First-principles data

Crystal	Symmetry	System	experiment	Functional	Calculated band gap [eV]
1T-titanium ditelluride	-	(0001)-plane biaxial strain: -1.6%	unstrained TiTe2 (P-3m1): band gap = 0 eV (metallic, no gap)	rev-vdW-DF2	0.00
CaF2	Fm-3m	+0.5% biaxial strain in the (111) plane	unstrained CaF2 (Fm-3m): band gap = 12.6 eV	PBE	7.72